Computed values

Q: What does PBE0@PBE give for a thin film exposing the (001) face of silicon(IV) oxide (SiO₂) (~9 Å thick, outermost O replaced by S)?
A: The computed direct band gap is 5.000 eV.

Task: estimate the PBEsol result for ordered In₀.₅Al₀.₅P₀.₅Sb₀.₅ (P3m1, trigonal) (remark: doubtful: the gap is so narrow that the bands may be crossed or inverted).
Answer: computed direct band gap 0.089 eV

Q: What does HSE06@PBE give for the (110) face of rock-salt muriate of potash (6.6 Å thick film)?
A: The computed direct band gap is 5.365 eV.
In the lab, bulk KCl (Fm-3m) shows a band gap of 8.4 eV (direct).

Q: What does LDA give for a sheet of W3MoS8 (Cm) (1 layer)?
A: The computed direct band gap is 1.882 eV.
Experiment gives Mo0.25W0.75S2 (alloy, P63/mmc) an optical gap of 1.9 eV (1 layer, reflectance contrast at room temperature).

Task: estimate the r²SCAN result for zinc-blende boron monophosphide.
Answer: computed direct band gap 3.646 eV
As measured, BP (F-43m) has a smallest direct gap of 4.25 eV (film, photo- and electroreflectance).

Q: What does PBEsol give for ordered Sc₀.₅Al₀.₅N (R3̄m, rhombohedral)?
A: The computed direct band gap is 2.481 eV.

Q: What does PBE0@PBE give for Hf2ZrS2Se4 (Cm)?
A: The computed direct band gap is 2.096 eV.

Task: estimate the PBE+D3(BJ) result for the (100) face of LaTeF (P4/nmm, tetragonal) (4.3 Å thick film).
Answer: computed direct band gap 2.227 eV